[PET-MAD-S 1.6 (machine-learned potential)] Cs4AuAgAs2 (space group No. 12): wavenumber of the lowest-lying optical phonon at the Brillouin zone centre (negative if imaginary) = 39.52 1/cm
[LDA+U] CoIrSb2Te2 (space group No. 4): ΔH_mix relative to IrSbTe (P213) and CoSbTe (P213) = 10.89 meV atom⁻¹
[RPA@PBEsol] MoPt3 (space group No. 139) (remark: doubtful: it includes the strain energy of another functional's geometry): formation enthalpy = -0.30 eV/atom
[PET-MAD-S 1.6 (machine-learned potential)] Pb3SSe2 (space group No. 164): B0 = 50 GPa
[PBEsol] SrCaO2 (space group No. 166): θD^el = 522.0 K
[rev-vdW-DF2] r-BN (space group R3m), -1.5% biaxial strain in the (0001) plane: calculated band gap = 4.14 eV; vs expt.: unstrained BN (3-layer polytype, R3m): optical gap 5.95 eV (8 K, micro-photoluminescence)
[LDA] orthorhombic GeS (space group No. 62), +4.5% shear strain between [010] and [100] (remark: doubtful: it relaxed to a cell whose proportions differ from the given one's by over 8%; without LO-TO splitting): ω_max(Γ) = 316 1/cm
[HSE06] BaMn2PbGe (space group Cmcm) (remark: not the ground state): calculated band gap = 0.00 eV
[HSE06] tetragonal FeSi2: wavenumber of the lowest-lying optical phonon at the Brillouin zone centre (negative if imaginary) = 231.3 1/cm
[GAM] Sn5SeTe4 (space group No. 12): volume per atom = 35.1 A^3/atom
[PBEsol] CaMg3C6 (space group Pm): B0 = 84 GPa
[HSEsol] Hg4STe3 (space group No. 160), on the lattice of Cd4STe3: mean density of states in a window of roughly ±0.2 eV centred on EF = 0.030 states/eV per atom